Computed values

Calculations on NbRuWTe6 (P21, No. 4) with r²SCAN+rVV10 yield an enthalpy of formation of -0.30 eV/atom. Calculations on Bi4As2S3 (P-3m1, No. 164) with r²SCAN+rVV10 yield an enthalpy of formation of -0.24 eV/atom. Calculations on NiGeWO6 (Pbcn, No. 60) with r²SCAN+U yield an enthalpy of formation of -1.88 eV/atom. In the lab, TeO2 (P41212) shows a formation enthalpy of -321.9 kJ/mol (selected average of published calorimetric and EMF values). Calculations on TeO2 (P212121, No. 19) with r²SCAN+rVV10 yield an enthalpy of formation of -1.12 eV/atom.